First-principles data

Crystal & Space group & Case & measured & Theory & Remark & Result \\
\hline
YNi₂P₂C & I4/mmm, no. 139 & - & - & PET-OMat-S (machine-learned potential) & - & Voigt–Reuss–Hill shear modulus 56.45 GPa; aggregate Young's modulus Y (VRH) 151.6 GPa; elastic modulus C11 219.9 GPa; elastic modulus C12 124.6 GPa; elastic modulus C13 107.7 GPa; elastic modulus C33 348.9 GPa \\
W₃MoO₁₂ & I4mm, no. 107 & uniaxial [110] strain of -1% & - & PET-OMat-S (machine-learned potential) & - & E_strained − E_unstrained 0.952 meV/atom; axial stress under uniaxial loading (tensile positive) -2.212 GPa \\
SnSi₂O₆ & C222, no. 21 & - & - & HSEsol & - & computed VBM–CBM gap 5.1 eV \\
diniobium pentoxide (Nb₂O₅) & I4/mmm, no. 139 & at 7.5 GPa & Nb2O5 (phase not stated) at ambient pressure: density = 4.47 g/cm³ & PBEsol & - & lattice parameter a 5.190 Å; cell parameter along the c axis 9.267 Å; ρ 3.536 g/cm3; ⟨dNN⟩ 1.874 Å \\
Fe5NiO8 & R-3m & - & - & PBE & not the ground state; doubtful & total magnetic moment per atom 1.6 Bohr magnetons per atom \\
Ba₂OsInO₆ & Fm-3m, no. 225 & - & - & LDA & not the ground state; doubtful: it includes the strain energy of another functional's geometry & E_f -2.3 eV/atom \\
InScN2 & P3m1 & at 6 GPa & - & PBEsol & without LO-TO splitting & highest-frequency Γ mode without LO–TO splitting 577 1/cm \\
AuTeI & P21/c & -3% biaxial strain in the (010) plane & - & SevenNet-l3i5+D3(BJ) (machine-learned potential) & doubtful: it relaxed to a cell whose proportions differ from the given one's by over 8% & E_strained − E_unstrained 5.971 meV/atom; direction-averaged in-plane stress σip (positive for tension) -1.122 GPa \\
α-zirconium monosilicide & - & - & formation enthalpy = -37 kcal/mol, or -0.802 eV/atom (FeB type, 298 K) & PBEsol & - & E_f -1.0 eV/atom \\
greenockite (cadmium monosulfide) & - & - & volume = 25.12 Å³/atom (diffraction) & PBE & - & mean atomic volume 26 Å^3/atom \\
Ga4AlP5 & Imm2 & -1% biaxial strain in the (010) plane & - & GFN1-xTB (tight binding) & - & mean atomic volume 22 Å^3/atom \\
CdI2 & - & sheet, +1.5% biaxial strain in its plane & - & PBEsol & without LO-TO splitting & highest-frequency Γ mode without LO–TO splitting 142 1/cm \\
NiCu2Al3 & Fmm2 & - & - & PBEsol & - & density of electronic states g(E) within roughly 0.2 eV on either side of the Fermi level 0.428 states/eV per atom \\
Ba₂Ni₃AgO₆ & Fmmm, no. 69 & - & - & PBE+U & - & lattice parameter a 8.835 Å; b 11.56 Å; cell parameter along the c axis 14.07 Å \\
Mn₂CoNi & Pmmm, no. 47 & - & - & PET-OMat-S (machine-learned potential) & - & bulk modulus B 173 GPa \\
SnSi₂Ge₃ & Imm2, no. 44 & -3% uniaxial deformation along [010], cell otherwise fixed & - & PBEsol & - & ⟨dNN⟩ 2.399 Å; d_min(Sn–first shell) 2.581 Å; longest Sn bond length in the first coordination shell 2.605 Å \\